compound	space group	case	functional	remark	result	experimental value
VReSe4	Cm	at 2 GPa	r2SCAN+rVV10	-	computed VBM–CBM gap 0.00 eV	-
CaTiP2O8	C2/m	-	GGA-PBEsol	-	volume 12.2 Å³ per atom	-
Sr2SnSb2	Immm	on the lattice of Sr2SnBi2	HSE	-	electronic density of states near the Fermi level (within about 0.2 eV) 0.298 states/eV per atom	-
CrSe	Cmcm	-	r²SCAN	-	volume 19.3 Å³ per atom	CrSe (P63/mmc): volume = 17.69 Å³/atom (diffraction)
ZrRhPdCo	Pmmm	-	GGA-PBEsol	-	lowest q = 0 optical phonon frequency ν_opt (minus sign if imaginary) 140.1 cm⁻¹	-
GaAs5	Cc	at 6 GPa	rev-vdW-DF2	-	volume 19.2 Å³ per atom	-
NbRuFeIn	F-43m	+3% biaxial strain in the (001) plane	HSE	doubtful	computed lowest direct band-gap energy E_dir 1.187 eV	-
NaMgSbCl6	P312	-	BLYP	-	ΔE_f -1.70 eV atom⁻¹	-
Hf2FeCu	P4/mmm	-	GGA-PBEsol	-	elastic tensor component C13 125.5 GPa; elastic tensor component C33 221.8 GPa; elastic tensor component C44 49.61 GPa; Voigt-Reuss-Hill Poisson ratio ν_VRH 0.350; longitudinal sound velocity v_l (polycrystalline) 4.280 km/s; aggregate shear-wave velocity V_S 2.056 km/s	-
La2TiN2S2	I4/mmm	-	LDA	doubtful: the gap is so narrow that the bands may be inverted	conduction-band effective mass 0.17 m_0	-
TiPdGe	P-62m	+2% uniaxial strain along [1-100]	GGA-PBEsol	-	electronic density of states near the Fermi level (within about 0.2 eV) 0.491 states/eV per atom; E(ε) − E(0) 2.733 meV per atom; uniaxial stress σ (positive in tension) 2.944 GPa	-
ordered CaSi0.25Ge0.75	Cm	on the lattice of Sr4SiGe3	GGA-PBEsol	-	electronic density of states near the Fermi level (within about 0.2 eV) 0.469 states/eV per atom; shear modulus (VRH average) 24.10 GPa; Hill-averaged Young's modulus 54.30 GPa; Voigt-Reuss-Hill Poisson ratio ν_VRH 0.127; longitudinal sound velocity v_l (polycrystalline) 4.295 km/s; aggregate shear-wave velocity V_S 2.808 km/s	-
Si4H8N2S2	C2/c	-3% biaxial strain in the (100) plane	r2SCAN+rVV10	-	longest N bond length in the first coordination shell 1.469 Å; lattice strain perpendicular to the (100) planes 2.128 %	-
MnTe2	Fd-3m	-	r²SCAN	-	electronic density of states near the Fermi level (within about 0.4 eV) 0.400 states/eV per atom; maximum spin magnetic moment on a single atom 3.623 μB	MnTe2 (cubic, Pa-3): ordered moment = 5 μB (for Mn, 4.2 K)
C26H16O2	P21/c	at 0.5 GPa	r2SCAN+D3(BJ)	-	hole effective mass m_h* harmonically averaged over directions 1.704 m_0	-
B3 MgTe	-	-4.5% uniaxial strain along [111], other dimensions held	TASK	-	median optical transition energy 7.242 eV	-